Simulation summary

lithium cuprate [C2/c, #15], -1% strain applied along the [100] axis by LDA -> longest Cu–neighbour distance in the first coordination sphere 1.814 Å
zirconium silicate [F4̄3m, #216], biaxial ε∥ = -1%, (110) plane by r²SCAN (remark: without LO-TO splitting) -> maximum zone-center phonon frequency (no LO-TO splitting) 1078 cm⁻¹; vs lab value: unstrained ZrSiO4 (zircon, tetragonal, I41/amd): highest zone-centre phonon 1008 cm⁻¹ (Raman spectroscopy)
ordered Mn₃In₀.₅Ga₀.₅N [P4/mmm, #123], (001) biaxial strain, ε∥ = -4.5%, ε⊥ = 0 by PBEsol -> average DOS within approximately ±0.2 eV of the Fermi level 0.734 states/eV per atom, spin polarization P close to the Fermi level -19.38 %, maximum local spin moment 1.621 μ_B, E_strain 96.50 meV per atom, mean in-plane stress σ∥ (positive = tensile) -35.92 GPa
ordered Ba₀.₅Sr₀.₅Hf₀.₅Zr₀.₅O₃ [P2/m, #10], at 8 GPa by PBE -> electron effective mass m* 0.51 mₑ